First-principles data

HSE06 run on hexagonal scandium indium selenide ScInSe₂ in P6₃/mmc, biaxially strained by +2% in the (0001) plane, cell otherwise fixed (remark: without LO-TO splitting) finished: maximum zone-center phonon frequency (no LO-TO splitting) = 288 cm⁻¹
optB88-vdW run on Cs4Au2PAs in Amm2 finished: average volume per atom = 36.5 A^3/atom
PBEsol run on orthorhombic intermetallic PtAgCu₂ in Cmmm finished: average volume per atom = 13.5 A^3/atom
DD-RSH-CAM run on tetragonal CdAg₂GeS₄ in I4̄, (001)-plane biaxial strain: +0.75% finished: calculated band-gap energy = 2.46 eV [experimental value: unstrained CdAg2GeS4 (Pna21): band gap 2.32 eV (UV/vis/NIR diffuse reflectance)]
MACE-MPA-0 (machine-learned potential) run on rhombohedral potassium niobium sulfide KNbS₃ in R3̄ finished: bulk modulus B = 24 GPa
r2SCAN run on orthorhombic beryllium carbide Be₂C₃ in Pnnm, uniaxial [010] strain of +3.6% finished: lowest ω_opt(Γ) (< 0 if imaginary) = 255.2 cm⁻¹, average high-frequency dielectric constant = 6.918, isotropically averaged refractive index n(λ → ∞) = 2.630
r2SCAN run on tetragonal intermetallic Pd₅Sn₇ in I4mm, uniaxial [100] strain of -1.5% finished: average volume per atom = 21.0 A^3/atom
PET-OMat-S (machine-learned potential) run on D019 Co₃W, (0001)-plane biaxial strain: -3% finished: lowest ω_opt(Γ) (< 0 if imaginary) = 108.1 cm⁻¹